Simulation summary

TiSeS4 (space group P2/m) by PBEsol+DMFT → long-time d-shell moment in the paramagnet (maximum over sites) 0.053 Bohr magnetons, maximum equal-time d-shell moment 1.450 Bohr magnetons
Hg2Cd2Te3S (space group #1), -2% uniaxial strain parallel to [001] by HSE03 → computed direct gap Eg,dir 0.544 eV
MnTe (manganese(II) telluride) (space group #136) by GGA-PBEsol (remark: not the ground state) → cell volume per atom 31.9 Å^3/atom; vs expt.: MnTe (P63/mmc): volume = 25.25 Å³/atom (diffraction)
Ta12RhAuSb2 (space group Pmm2), +1.6% biaxial strain in the (001) plane by r²SCAN → electronic DOS in a window of about ±0.4 eV centered on the Fermi energy 0.778 states/eV per atom, strain energy Es 12.35 meV per atom, avg. in-plane stress (+ = tension) 6.672 GPa
Hg2CdMgSe4 (space group #25) by r²SCAN → cell volume per atom 28.6 Å^3/atom
C12H8AuN5O3 (space group C2), -1.5% biaxial strain in the (001) plane by r2SCANh → computed band gap 2.14 eV
Pt2PbSn (space group Fdd2) by GGA-PBEsol (remark: without LO-TO splitting) → highest Γ-point phonon frequency 194 cm-1
Ca3AsBrCl2 (space group #123) by BEEF-vdW → hole eff. mass (directional harmonic avg.) 0.442 m_0, isotropic shear modulus μ (Hill approximation) 24.23 GPa, polycrystalline Young's modulus (Hill) 59.10 GPa, second-order elastic constant C11 78.36 GPa, second-order elastic constant C12 11.51 GPa
Cs2CaMn2Te4 (space group C2/m), +2.4% biaxial strain in the (010) plane by r²SCAN (remark: doubtful) → CBM effective mass 3.34 m_0
EuCoZn3 (space group Pm-3m) by rev-vdW-DF2+U+SOC → electronic DOS in a window of about ±0.2 eV centered on the Fermi energy 0.498 states/eV per atom, maximum site-projected spin moment 6.723 Bohr magnetons, largest absolute orbital contribution to an atom's magnetic moment 0.024 Bohr magnetons
Hf2Se3 (space group #12), using the Hf2S3 cell parameters by HSE → electronic DOS in a window of about ±0.2 eV centered on the Fermi energy 0.328 states/eV per atom
Cd6Cs3Rb3AsP5 (space group #157) by r2SCAN+D4 → computed band gap 0.53 eV
GeSi6C6Sn (space group #160) by LAK (remark: doubtful: it includes the strain energy of another functional's geometry) → formation energy per atom 0.19 eV per atom
Ag10TiHf (space group #139), +1% uniaxial strain parallel to [001] by HSE → electronic DOS in a window of about ±0.4 eV centered on the Fermi energy 0.472 states/eV per atom, strain energy Es 0.391 meV per atom, longitudinal stress in uniaxial tension (+) or compression (−) 0.577 GPa
GePb2C2Sn (space group I-4m2) by HSE → formation energy per atom 1.07 eV per atom
CuNi4La2Si3 (space group #115), -1.5% biaxial strain parallel to (110) by r²SCAN → cell volume per atom 15.9 Å^3/atom
Mo5AlTi (space group #42) by r²SCAN → electronic DOS in a window of about ±0.2 eV centered on the Fermi energy 0.671 states/eV per atom
Ba3SiN3 (space group R-3) by MACE-MPA-0+D3(BJ) (machine-learned potential) → softest optical mode frequency at q = 0 (negative if unstable) 60.06 cm-1
Al4IrNiLu2 (space group #38), -1.5% biaxial strain parallel to (010) by GGA-PBEsol → cell volume per atom 17.0 Å^3/atom
Ir2Ta (space group #227), using the TaCo2 cell parameters by r2SCAN+rVV10 → electronic DOS in a window of about ±0.2 eV centered on the Fermi energy 0.815 states/eV per atom
TaLa4As2Te (space group #10) by PET-MAD-S 1.6 (machine-learned potential) → cell volume per atom 30.3 Å^3/atom
InSbSSe2 (space group #156), +0.5% uniaxial strain parallel to [11-20] by r2SCAN+rVV10 → onset of the high-absorption region (α ≥ 10/μm) 1.753 eV, reflectance (589 nm) 48.25 %, index of refraction at 589 nm 4.605, 589 nm extinction coefficient 2.044, index of refraction at 193 nm 1.085, 193 nm extinction coefficient 1.619
CsGeI2Br (space group #47) by PET-MAD-S 1.6 (machine-learned potential) → softest optical mode frequency at q = 0 (negative if unstable) -111.8 cm-1
Cu4InSn2Sb (space group I4/mmm) by GGA-PBEsol → electronic DOS in a window of about ±0.2 eV centered on the Fermi energy 0.442 states/eV per atom
Al3FeRu4 (space group #123) by mBEEF → electronic DOS in a window of about ±0.4 eV centered on the Fermi energy 0.580 states/eV per atom, maximum site-projected spin moment 2.581 Bohr magnetons
SiO2 (silicon dioxide) (space group #12) by r²SCAN → formation energy per atom -2.86 eV per atom; vs expt.: SiO2 (low quartz (α-quartz), P3121): formation enthalpy = -910.9 kJ/mol, or -3.147 eV/atom (298 K)
Ti6C3N2 (space group #12), -1% biaxial strain parallel to (010) by optPBE-vdW → computed band gap 0.00 eV
Hf2Pt2Se5Te3 (space group Pm) by vdW-DF3-opt1 → electronic DOS in a window of about ±0.4 eV centered on the Fermi energy 0.274 states/eV per atom
tetragonal dizinc titanate, +1.5% biaxial strain parallel to (001) by HSE → lattice parameter a 6.104 Å, cell length c 8.258 Å, calculated density 5.237 g cm⁻³, average nearest-neighbor distance ⟨dNN⟩ 1.959 Å, shortest Zn–neighbor distance in the first coordination shell 1.996 Å, longest Zn bond length in the first coordination shell 2.189 Å; vs expt.: unstrained Zn2TiO4 (P4322): a = 6.007, c = 8.415 Å (powder XRD); unstrained Zn2TiO4 (spinel, Fd-3m): density = 5.12 g/cm³
Ga3Ba4Ge (space group #25) by GGA-PBEsol → electronic DOS in a window of about ±0.2 eV centered on the Fermi energy 1.053 states/eV per atom
C10H4Br2N4S4 (space group #14), under 1 GPa pressure by SG4 → computed direct gap Eg,dir 1.275 eV
Zr2SrBaO6 (space group #38), +2% biaxial strain parallel to (100) by GGA-PBEsol (remark: doubtful: the result may have an error that comes from the set-up or the analysis) → CBM effective mass 0.63 m_0